DFT results

According to PET-OMAD-S (machine-learned potential), ordered Al0.5Ga0.5P0.75As0.25 (space group Pm, No. 6) (uniaxially strained by +1.6% along [100]) has a strain energy per atom of 2.353 meV atom⁻¹ and a uniaxial stress σ (positive in tension) of 2.247 GPa. According to hybrid DFT (HSE06), MgGeN2 (space group P3m1, No. 156) has a theoretical band-gap energy of 1.4 eV. Experimentally, MgGeN2 (Pna21) has a band gap of 4.28 eV (film, optical transmittance). At the PBE+D3(BJ) level, TaPtS2Se2 (space group C2/m, No. 12) shows an E_f of -0.6 eV atom⁻¹. According to DFT (PBEsol), NaCl-type LaN has an E_f of -1.6 eV atom⁻¹. Experimentally, LaN (Fm-3m) has a formation enthalpy of -299.4 kJ/mol (298 K).